Computed values

[PBEsol] InMg2MoO6 (space group R3), -1% biaxial strain in the (0001) plane: maximum spin magnetic moment on a single atom = 0.469 μB, strain energy per atom = 2.386 meV atom⁻¹, mean in-plane stress (negative in compression) = -3.118 GPa
[SCAN0] SrRuTeO6 (space group P312): maximum spin magnetic moment on a single atom = 1.614 μB
[HSE06] Cr5NiTe8 (space group P2/m) (remark: doubtful): maximum spin magnetic moment on a single atom = 3.494 μB
[HSE06] AgNi2IO6 (space group R3), +2% biaxial strain in the (0001) plane (remark: not the ground state): maximum spin magnetic moment on a single atom = 1.780 μB, strain energy per atom = 7.577 meV atom⁻¹, mean in-plane stress (negative in compression) = 5.135 GPa
[HSE06] Ba2O6RuSc (space group Fm-3m) (remark: not the ground state): maximum spin magnetic moment on a single atom = 2.113 μB; vs measured: ordered moment = 2.04 μB (for Ru, 3 K, neutron powder diffraction)
[HSE06] americium oxychloride (space group P4/nmm): maximum spin magnetic moment on a single atom = 5.425 μB
[HISS] FNa2S2V (space group C2/m), +1.12% shear strain between [010] and [100] (remark: doubtful: the result may have an error that comes from the set-up or the analysis): maximum spin magnetic moment on a single atom = 1.852 μB
[r2SCAN50] HoNaS2 (space group R-3m) (remark: not the ground state): maximum spin magnetic moment on a single atom = 3.959 μB
[HSE06] T-phase BFO, -1.5% uniaxial strain along [100]: maximum spin magnetic moment on a single atom = 4.082 μB; vs measured: unstrained BiFeO3 (R3c): ordered moment = 3.75 μB (for Fe)
[HSE06] Cr3Cu2SbSe8 (space group R-3m), spins 120° order: maximum spin magnetic moment on a single atom = 3.012 μB
[PBE0-1/3] CuF6Ge (space group P-1): maximum spin magnetic moment on a single atom = 0.884 μB
[PBEsol] O6V2Y (space group P-31m): maximum spin magnetic moment on a single atom = 0.552 μB
[PBEsol] F6FeGaRb (space group P312): maximum spin magnetic moment on a single atom = 3.529 μB
[MS0] GeSe3Ti (space group R-3) (remark: doubtful): maximum spin magnetic moment on a single atom = 0.822 μB
[HSE06+D3(BJ)] F6NO2Pt (space group Cmmm), +1.6% uniaxial strain along [010], other dimensions held: maximum spin magnetic moment on a single atom = 0.573 μB
[PBEsol] Co5Cu (space group Cmmm) (remark: doubtful): maximum spin magnetic moment on a single atom = 1.640 μB
[PBEsol] CoGaO6Sr (space group P312): maximum spin magnetic moment on a single atom = 1.342 μB
[PBE+U] Sr2CoGe2O7 (space group P-421m): maximum spin magnetic moment on a single atom = 2.690 μB; vs measured: ordered moment = 2.81 μB (for Co, 2.5 K, neutron powder diffraction)
[LDA] F6IrO2P (space group Cmmm): maximum spin magnetic moment on a single atom = 1.138 μB
[LDA] vanadium monoselenide (space group Cmcm): maximum spin magnetic moment on a single atom = 2.522 μB
[HSE06] BaF6Mn2 (space group P-31m), spins 120° spiral: maximum spin magnetic moment on a single atom = 4.641 μB, energy relative to the ferromagnetically initialized state = -0.506 meV per Mn atom
[HSEsol] CoMnS4V (space group Cm), spins parallel: maximum spin magnetic moment on a single atom = 3.118 μB
[HSE06] MnO (space group Cm), at 8 GPa: maximum spin magnetic moment on a single atom = 4.408 μB; vs measured: MnO (Fm-3m) at ambient pressure: ordered moment = 4.58 μB (for Mn)
[LDA] BrCa2CrO3 (space group P4/nmm) (remark: not the ground state): maximum spin magnetic moment on a single atom = 2.267 μB